Computed values

GFN1-xTB (tight binding) run on cubic BP, -2.4% (001) biaxial strain finished: computed minimum direct band gap = 3.007 eV; vs lab value: BP (F-43m): smallest direct gap 4.25 eV (film, photo- and electroreflectance)
HSE06@PBE run on hexagonal La2O2S (P-3m1), at a pressure of 4 GPa finished: computed minimum direct band gap = 4.935 eV
DFT (LDA) run on defect chalcopyrite CdGa2S4 (I-4), at 3 GPa finished: computed minimum direct band gap = 2.206 eV; vs lab value: CdGa2S4 (I-4) at ambient pressure: smallest direct gap 3.44 eV (optical absorption)
HSE06@PBE run on rhombohedral KN3 (R-3m) finished: computed minimum direct band gap = 5.677 eV
HSE06@PBE run on rhombohedral YTlTe2 (R-3m) finished: computed minimum direct band gap = 1.887 eV
GW (G₀W₀@PBE) run on antifluorite Li2Se, -2% (111) biaxial strain finished: computed minimum direct band gap = 5.163 eV
DFT-PBEsol run on TlBiTe2 (R-3m) finished: computed minimum direct band gap = 0.221 eV
PW91 run on YAsO4 (I41/amd), on the lattice of YPO4 finished: computed minimum direct band gap = 4.096 eV
DFT-r2SCAN run on trigonal ordered Sn0.25Si0.75 (P3m1) finished: computed minimum direct band gap = 0.372 eV
DFT (LDA) run on zincblende SiC, (110) biaxial strain, ε∥ = +4.5%, ε⊥ = 0 finished: computed minimum direct band gap = 4.030 eV; vs lab value: unstrained SiC (3C, F-43m): smallest direct gap 6.0 eV (298 K)
DFT-PBEsol run on half-Heusler LuNiSb finished: computed minimum direct band gap = 1.218 eV
GW (G₀W₀@LDA) run on lime (CaO), +2.4% (001) biaxial strain finished: computed minimum direct band gap = 6.482 eV; vs lab value: unstrained CaO (Fm-3m): smallest direct gap 7.08 eV (assigned to Γ though others put the least direct gap at X, at an unstated temperature)